DFT results

| Crystal | Symmetry | Theory | Result | expt. |
|---|---|---|---|---|
| As3CaCu3Mg2 | R3m | HSE06 | calculated bandgap 0.49 eV | - |
| CCl3F3Si | C2/m | r²SCAN+rVV10 | V/N 20.1 Å3/atom | volume = 21.24 Å³/atom (diffraction) |